At the PBE0@PBE level, ZrHf₃O₈ (zirconium hafnium oxide) in Cmmm (under +1.8% shear between [001] and [100]) shows a calculated smallest valence-to-conduction band gap at the same k-point of 6.398 eV. At the GGA-PBEsol level, ZrP₂S₆ in Fdd2 (under biaxial strain of +2.4% in the (100) plane) shows a calculated smallest valence-to-conduction band gap at the same k-point of 2.007 eV. According to LDA, CdZnSe₂ (cadmium zinc selenide) in R3m has a calculated smallest valence-to-conduction band gap at the same k-point of 0.563 eV. Measurements on CdZnSe2 (alloy, F-43m) find a band gap of 2.1 eV (experimental value quoted from Adachi's 2009 compilation). According to PBE0@PBE, K2TaNbO6 in Pm has a calculated smallest valence-to-conduction band gap at the same k-point of 4.716 eV. At the HSE level, Ga₅P₄As in I4̄ shows a calculated smallest valence-to-conduction band gap at the same k-point of 2.571 eV. Experiment gives GaP0.8As0.2 (alloy, F-43m) a smallest direct gap of 2.44 eV (polycrystal, 1e+17 carriers per cm³, 300 K, electroreflectance). According to rev-vdW-DF2, PI₃ in R3̄ has a calculated smallest valence-to-conduction band gap at the same k-point of 1.980 eV. According to GGA-PBE, Rb₅Cl₄I in P4/mmm (at 1 GPa) has a calculated smallest valence-to-conduction band gap at the same k-point of 4.100 eV. At the HSE06@PBE level, GaAlN₂ (gallium aluminum nitride) in P3m1 ((101̄0)-plane biaxial strain: +1.5%, cell clamped out of plane) shows a calculated smallest valence-to-conduction band gap at the same k-point of 3.618 eV.